Calculated properties

- ZrNbN2 (P-6m2): PW91 calculated band gap 0.00 eV
- PbSnSTe (Pmm2), biaxially strained by +3% in the (001) plane: LDA (remark: doubtful: the gap is so narrow that the bands may be crossed or inverted) calculated band gap 0.04 eV
- cubic scandium mononitride, at the lattice parameters of HfN: SevenNet-l3i5 (machine-learned potential) (remark: without LO-TO splitting) highest zone-center phonon 294 cm⁻¹; vs experiment: ScN (Fm-3m): highest zone-centre phonon 340.7 cm⁻¹ (film, spectroscopic ellipsometry)
- CdTeMoO6 (P-42_1m), biaxially strained by -4.5% in the (001) plane: rev-vdW-DF2 electron effective mass 1.27 electron masses
- HgCd2S2Se (P3m1): PET-OMat-S (machine-learned potential) elastic constant C44 14.45 GPa, Poisson's ratio (Hill average) 0.347, longitudinal speed of sound in a polycrystal 3.534 km/s, transverse speed of sound in a polycrystal 1.710 km/s, elastic Debye temperature 189.3 K
- NaNbO2 (P6_3/mmc): PET-MAD-S 1.6 (machine-learned potential) volume 10.9 Å³ per atom; vs experiment: volume 11.01 Å³/atom (diffraction)
- Pd3Ge (Pm-3m): WC mean Fermi velocity 2.490 10⁵ m/s
- HfZrW2P4 (Pmm2), under biaxial strain of -2.25% in the (010) plane, other dimensions fixed: CHGNet 0.3.0 (machine-learned potential) energy relative to the unstrained cell 21.02 meV/atom, mean in-plane stress, positive in tension -9.957 GPa